Simulation summary

Al4NP2Bi (Pmm2), keeping the Ga4NP2Bi lattice by DFT-PBEsol => computed bandgap energy 0.00 eV
gray tin (Sn), (001) in-plane biaxial strain of +3% by DFT-HSE06 (remark: doubtful) => computed bandgap energy 0.38 eV; vs expt.: unstrained Sn (α (gray tin), Fd-3m): band gap 0.0 eV (zero-gap)
ordered Cs2CdSn0.5Si0.5 (Amm2) by DFT-r2SCAN => computed bandgap energy 0.44 eV
Ag2AlAsS4 (P1), (001) plane strained biaxially by +2.4%, remaining dimensions unchanged by HISS (remark: doubtful: the cells may differ in a second way, such as a distortion that only some of them made, so their differences needn't come from the stated change) => computed bandgap energy 2.93 eV
Ba2CuO4 (I4/mmm), on the lattice of Ba2AgO4 by DFT (LDA) => computed bandgap energy 0.00 eV
ordered Hf0.5Ti0.5Ir2Zn (P4/mmm) by PBEsol+DMFT => computed bandgap energy 0.00 eV
BaAgGe3 (I4mm) by HSE12 => computed bandgap energy 0.00 eV
A-type La2O3, uniaxial strain ∥ [1-100]: +1.5% by DFT-HSE06 => computed bandgap energy 5.21 eV; vs expt.: unstrained La2O3 (P-3m1): band gap 5.4 eV (single crystal, optical absorption edge)